PET-OMat-S (machine-learned potential) predicts that tetragonal copper zinc tin selenide (space group I-42m) has a V/N of 24 Å3/atom. In experiments on Cu2ZnSnSe4 (I-42m), the volume is 22.93 Å³/atom (diffraction).
TPSS predicts that cubic dipotassium hexachloroplatinate (space group Fm-3m) (in the K2PtBr6 lattice) has a m_h* (harmonic average over directions) of 3.481 mₑ.
rigid-ion Morse (force field) gives tetragonal Al2 O6 Sn1 Sr1 (space group P4/mmm) a C44 of 109.4 GPa and a ν_VRH of 0.335.
GGA-PBE predicts that trigonal Hg3 Mg2 S8 Zn3 (space group P3m1) has a m_h* (harmonic average over directions) of 0.341 mₑ.
PET-OMat-S (machine-learned potential) gives tetragonal Ba2 Nb1 O6 Sn1 (space group P4/mmm) ((110) in-plane biaxial strain of +1.6%, no out-of-plane cell relaxation) an energy relative to the unstrained structure of 5.597 meV atom⁻¹ and an average in-plane stress (tensile positive) of 3.643 GPa.
GGA-PBEsol gives rhombohedral zinc tin trioxide (space group R32) (pressure: 2.5 GPa) (remark: doubtful) an average ε_∞ of 4.807 and an orientationally averaged refractive index in the long-wavelength limit of 2.192.
HSE06@PBE gives wurtzite aluminium arsenide ((0001) in-plane biaxial strain of +1%) a calculated min. direct gap of 2.235 eV. Experiment gives unstrained AlAs (phase not stated) a smallest direct gap of 3.13 eV (4 K).
MACE-MPA-0+D3(BJ) (machine-learned potential) predicts that rhombohedral Be3 Cd2 S7 Zn2 (space group R3m) has a V/N of 18 Å3/atom.
WC predicts that CaCoO2 (space group P4/mmm) has a Fermi-level density of states of 0.751 states/eV per atom, a mean Fermi speed of 2.865 10⁵ m/s, a spin polarisation near the Fermi level of -75.00 % and a max. atomic spin moment m_s of 1.761 μB.
DFT-LDA predicts that marcasite-type OsP2 (space group Pnnm) (-1% uniaxial strain along [100]) has an energy relative to the unstrained structure of 1.653 meV atom⁻¹ and a longitudinal stress in uniaxial tension (+) or compression (−) of -3.592 GPa.
PBE+D3(BJ) predicts that monoclinic Bi1 S2 Se2 Ta1 (space group Cm) (+3% strain along the [010] axis, no transverse cell relaxation) has an electronic density of states near the Fermi level (within about 0.2 eV) of 0.242 states/eV per atom, an energy relative to the unstrained structure of 6.708 meV atom⁻¹ and a longitudinal stress in uniaxial tension (+) or compression (−) of 2.997 GPa.
LAK predicts that monoclinic C3 Hf1 Ta2 (space group P2/m) has an electronic density of states near the Fermi level (within about 0.4 eV) of 0.258 states/eV per atom.
GGA-PBEsol gives orthorhombic Bi1 Hf2 K1 O6 (space group Pmm2) (pressure: 7.5 GPa) a V/N of 13 Å3/atom.
vdW-DF-cx gives cubic strontium titanium trioxide (space group Pm-3m) a min. optical phonon freq. at Γ (imag. as negative) of 56.63 cm-1.
PET-MAD-S 1.6 (machine-learned potential) predicts that rhombohedral Al2 As1 P1 (space group R3m) has a Hill shear modulus of 43.15 GPa, a Young's modulus (Voigt–Reuss–Hill average) of 108.1 GPa, a C11 of 138.7 GPa, a C12 of 44.21 GPa, a C13 of 35.17 GPa and a C33 of 149.3 GPa.
GGA-PBEsol predicts that rhombohedral Ge4 Si3 (space group R3m) ((0001) in-plane biaxial strain of -3.6%) has a strain component in the direction normal to (0001) of 1.639 %.
DFT-LDA gives wurtzite MgO (space group P63mc) a m_h* (harmonic average over directions) of 0.920 mₑ, a Hill shear modulus of 46.97 GPa, a Young's modulus (Voigt–Reuss–Hill average) of 124.8 GPa, a C11 of 199.4 GPa and a C12 of 104.9 GPa. Experimentally, MgO (cubic, Fm-3m) has a Young's modulus of 320 GPa. Experimentally, MgO (periclase, Fm-3m) has a shear modulus of 130.8 GPa (single crystal, 298 K, Hill average from single-crystal moduli).
HSE06+SOC predicts that orthorhombic As1 Ga1 In1 P1 (space group Pmm2) has a calculated min. direct gap of 1.103 eV.
HSE06@PBE gives orthorhombic F1 H7 Mg4 (space group Amm2) ([010] axis strained uniaxially by -1.5%) a calculated min. direct gap of 5.922 eV.
r2SCAN meta-GGA gives tetragonal Br1 Cl1 Li6 O2 (space group P4/mmm) ((001) in-plane biaxial strain of -2%) a m_h* (harmonic average over directions) of 1.178 mₑ, an energy relative to the unstrained structure of 3.404 meV atom⁻¹ and an average in-plane stress (tensile positive) of -2.371 GPa.
PBE+D3(BJ) gives hexagonal Mo1 Se2 Sn1 Te2 (space group P-6m2) a V/N of 24 Å3/atom.
PET-OMAD-S (machine-learned potential) predicts that CdCu4S5 (space group R3m) has a min. optical phonon freq. at Γ (imag. as negative) of 33.49 cm-1.
GGA-PBEsol gives orthorhombic H1 Mo1 Zr1 (space group Amm2) a calculated band gap of 0.0 eV.
SevenNet-l3i5 (machine-learned potential) predicts that Sr2SnPbO6 (space group P4/mmm) (at 6 GPa) has a V/N of 14 Å3/atom.